First-principles data

At the DFT (r2SCAN) level, PbSc2Sb (R-3m, No. 166) (remark: without LO-TO splitting) shows a top zone-centre optical mode of 228 1/cm.
At the DFT-PBEsol level, delafossite silver indium oxide (R-3m, No. 166) (under uniaxial strain of +2.4% in the [1-100] direction, other dimensions fixed) (remark: without LO-TO splitting) shows a top zone-centre optical mode of 584 1/cm. In the lab, unstrained AgInO2 (3-layer polytype, R-3m) shows a highest zone-centre phonon of 614 cm⁻¹ (powder, Raman).
At the optPBE-vdW level, 1T-PdSe2 (P-3m1) (at 2 GPa) (remark: without LO-TO splitting) shows a top zone-centre optical mode of 216 1/cm. Experimentally, PdSe2 (orthorhombic puckered pentagonal layered, Pbca) at ambient pressure has a highest zone-centre phonon of 271.5 cm⁻¹ (300 K, Raman).
According to DFT-PBEsol, Al3ZrHf2 (Cmmm, No. 65) (remark: without LO-TO splitting) has a top zone-centre optical mode of 302 1/cm.
At the WC level, ordered Cs0.25Rb0.25K0.5Cl (P2/m, No. 10) (remark: without LO-TO splitting) shows a top zone-centre optical mode of 157 1/cm.
At the HSEsol level, ZnCoMn2 (P4mm, No. 99) (remark: without LO-TO splitting) shows a top zone-centre optical mode of 256 1/cm.
According to DFT-PBEsol, BiLaRb2S4 (P2/m, No. 10) (remark: without LO-TO splitting) has a top zone-centre optical mode of 253 1/cm.
According to HISS, NbZrAs (I4/mmm, No. 139) (under biaxial strain of +1.6% in the (001) plane) (remark: without LO-TO splitting) has a top zone-centre optical mode of 286 1/cm.
At the hybrid DFT (HSE06) level, NbRh3Al2 (P4/mmm) (on the lattice of NbRh3Ga2) (remark: without LO-TO splitting) shows a top zone-centre optical mode of 367 1/cm.
At the DFT-PBEsol level, HfTi3Cu2 (P4mm) (remark: without LO-TO splitting) shows a top zone-centre optical mode of 296 1/cm.
According to hybrid DFT (HSE06), Ti3Pt (Pm-3n) (at 4.5 GPa) (remark: without LO-TO splitting) has a top zone-centre optical mode of 316 1/cm.
According to DFT-PBEsol, In6PAs3Sb2 (P3m1, No. 156) (remark: without LO-TO splitting) has a top zone-centre optical mode of 299 1/cm.
According to hybrid DFT (HSE06), CuAuCa2 (P4/mmm, No. 123) (remark: without LO-TO splitting) has a top zone-centre optical mode of 191 1/cm.
According to DFT (r2SCAN), ordered Pb2CdS1.5Se1.5 (C2/m, No. 12) (+2.25% strain applied along the [010] axis) (remark: without LO-TO splitting) has a top zone-centre optical mode of 207 1/cm.
At the hybrid DFT (HSE06) level, InCsS2 (I-4m2, No. 119) (remark: without LO-TO splitting) shows a top zone-centre optical mode of 288 1/cm.
At the r2SCAN+D3(BJ) level, TiHf2Se3Te3 (P3m1, No. 156) (P = 2 GPa) (remark: without LO-TO splitting) shows a top zone-centre optical mode of 281 1/cm.